First-principles data

With rVV10, we obtain for wurtzite GaP (+2.4% uniaxial strain along [11-20]) an E_strain of 4.663 meV/atom and a longitudinal stress in uniaxial tension (+) or compression (−) of 2.936 GPa.
Calculations on ordered Ge₀.₂₅Sn₀.₇₅ (space group C2/m, no. 12) (at 2 GPa) with r2SCAN yield an average DOS within approximately ±0.2 eV of the Fermi level of 0.042 states/eV per atom.
Calculations on SrYbMg₄Sb₄ (space group P2/m, no. 10) with PBEsol yield a me* of 0.26 m_e.
When unstrained NiO (R-3m) is measured, the highest zone-centre phonon is 398.6 cm⁻¹ (295 K, infrared reflectivity). Calculations on NiO (space group P4₂/mmc, no. 131) (+2% uniaxial strain along [100], other dimensions held) with PBEsol (remark: without LO-TO splitting) yield a highest-frequency Γ mode without LO–TO splitting of 660 cm^-1.
With HSE06, we obtain for ZnHgSSe (space group Pmm2, no. 25) (+1.5% biaxial strain in the (001) plane) a calculated direct band gap of 1.097 eV.
With r2SCAN, we obtain for Ca₂PbZrO₆ (space group Fm3̄m, no. 225) a D_calc of 5.507 g cm⁻³, an average nearest-neighbor distance ⟨dNN⟩ of 2.231 angstrom, a unit-cell parameter a of 8.303 angstrom and an average distance from the Ca site to its 12 nearest neighbors of 2.936 angstrom.
With PET-MAD-S 1.6 (machine-learned potential), we obtain for Cs2HfWCl6 (space group P-3m1) a stiffness matrix element C44 of 19.49 GPa, a Poisson's ratio from the Hill-averaged bulk and shear moduli of 0.255, a polycrystalline longitudinal elastic wave velocity vl of 2.912 km s⁻¹, a transverse acoustic velocity vT in polycrystalline form of 1.670 km s⁻¹ and a Debye temperature derived from elastic moduli of 183.4 K.
Measurements on SnO2 (P42/mnm) find a band gap of 3.6 eV (n-type). Calculations on cassiterite (SnO₂) with HSE06@PBE yield a calculated band gap of 2.7 eV.
Calculations on Sr₃ZrSn₂O₉ (space group Cmmm, no. 65) (+2% biaxial strain in the (010) plane, other dimensions held) with SCAN (remark: doubtful) yield a hole effective mass (harmonic mean over directions) of 1.190 m_e.
Calculations on CoPd (space group Pmm2, no. 25) (spins alternating (010) planes) with SCAN (remark: doubtful: it includes the strain energy of another functional's geometry) yield a total energy with respect to the ferromagnetically initialised solution of 234.0 meV per Co atom.
Calculations on TaSiC₂ (space group P3m1, no. 156) with MACE-MPA-0 (machine-learned potential) yield a lowest Γ-point phonon frequency excluding acoustic modes (imaginary reported as negative) of 35.31 cm^-1.
With PBEsol, we obtain for PbGe₅ (space group C2/m, no. 12) (+1.5% uniaxial strain along [100]) an atomic volume of 26 Å3/atom.